First-principles data

According to DFT (PBE), Ta3Co8Al [No. 160] (under 10 GPa) has a lattice constant a of 4.672 Å, a lattice constant c of 22.89 Å, a density of 11.99 g/cm³, a mean distance to the nearest neighbour of 2.448 Å, a shortest distance from Co to its first shell of neighbours of 2.318 Å and a longest distance from Co to its first shell of neighbours of 2.354 Å.

According to DFT (r2SCAN), a sheet of ZrSnSe4 (remark: doubtful) has a work function of 6.18 eV.

According to DFT (PBE), Li2Ag [P6/mmm] has a volume of 16.3 Å³/atom.

According to DFT (PBEsol), ordered Sn0.25Si0.25Ge0.5 [No. 160] (+1% (10-10) biaxial strain) has a volume of 25.2 Å³/atom.

According to PBEsol0, ordered Al0.5In0.5GaO3 [No. 146] (lattice parameters set to ScInGa2O6 values) has a calculated smallest direct gap of 4.533 eV.

At the PET-OMAD-S (machine-learned potential) level, Ti2GaB [P63/mmc] shows a formation energy of -0.44 eV/atom.

In the lab, unstrained SrTiO3 (Pm-3m) shows a volume of 11.91 Å³/atom (diffraction). According to DFT (PBE), SrTiO3 [No. 38] ([001] axis strained uniaxially by +1.5%) has a volume of 12.5 Å³/atom.

At the DFT (r2SCAN) level, PbSrNb2O6 [No. 123] (+1.2% (001) biaxial strain) shows a lattice constant a of 4.091 Å, a lattice constant c of 8.053 Å, a density of 7.103 g/cm³, a mean distance to the nearest neighbour of 2.194 Å, a shortest distance from Pb to its first shell of neighbours of 2.893 Å and a longest distance from Pb to its first shell of neighbours of 2.901 Å.

According to DFT (PBE), Al3PAsSb [No. 156] (under 8 GPa) has a lattice constant a of 3.973 Å, a lattice constant c of 9.790 Å, a density of 3.830 g/cm³, a mean distance to the nearest neighbour of 2.392 Å, a shortest distance from P to its first shell of neighbours of 2.324 Å and a longest distance from P to its first shell of neighbours of 2.384 Å.

At the MACE-MPA-0 (machine-learned potential) level, ordered Zr0.25Ti0.75O2 [No. 3] shows a volume of 11.2 Å³/atom.

In experiments on BaFeO3 (R3m), the volume is 13.08 Å³/atom (293 K, diffraction). At the DFT (PBEsol) level, cubic BaFeO3 [No. 221] (ferromagnetic (001) sheets with alternating magnetization) shows a volume of 11.9 Å³/atom.

According to mBJ, Hf3ZrO8 [P1] (+2.25% shear strain between [010] and [001]) (remark: doubtful: the differences between the cells may be largely numerical noise or rounding) has an electron effective mass of 1.82 m_e.

According to GFN1-xTB (tight binding), zinc-blende Sn0.5Ge0.5 (under 6 GPa) has an enthalpy relative to the Pmma structure of 38.81 meV/atom.

According to DFT (PBE), HfTi3CN3 [No. 38] (lattice parameters set to HfZr3CN3 values) has a density of states within about 0.2 eV of the Fermi level of 0.444 states/eV per atom.

According to r2SCAN+D3(BJ), ordered MoS0.75SeTe0.25 [No. 156] has a volume of 20.0 Å³/atom.

At the SevenNet-0+D3(BJ) (machine-learned potential) level, GeSi2N4 [No. 9] shows a volume of 10.1 Å³/atom.

At the DFT (r2SCAN) level, Al5BN6 [P3m1] shows a calculated smallest direct gap of 4.693 eV.

At the HSE06@PBE level, NaBH8O7 [No. 2] shows a calculated band gap of 6.31 eV.

According to HSE06@PBE, ordered W0.75Mo0.25O3 [No. 107] ([110] axis strained uniaxially by -1.6%) has a calculated smallest direct gap of 1.989 eV.

According to PET-OMAD-S (machine-learned potential), Cu3PS4 [P21] has a shear modulus (Hill average) of 22.18 GPa, a Young's modulus (Hill average) of 60.83 GPa, a highest zone-centre vibration of the computed cell of 473.9 cm⁻¹, an energy relative to the Pmn21 order of 111.5 meV/atom, a Poisson's ratio (Hill average) of 0.371 and a longitudinal speed of sound in a polycrystal of 5.079 km/s.

According to DFT (PBEsol), TiMoN2 [No. 194] (-1% (0001) biaxial strain) has a density of states within about 0.2 eV of the Fermi level of 0.576 states/eV per atom, an energy relative to the unstrained cell of 4.553 meV/atom and a mean in-plane stress, positive in tension of -7.347 GPa.

At the DFT (PBE) level, CdZn5S4Se2 [No. 156] (remark: doubtful) shows a static dielectric constant of 10.1.

According to DFT (PBEsol), InGa5Sb6 [No. 146] has a volume of 29.5 Å³/atom.

According to PW91, a sheet of NbNI has a work function of 3.64 eV.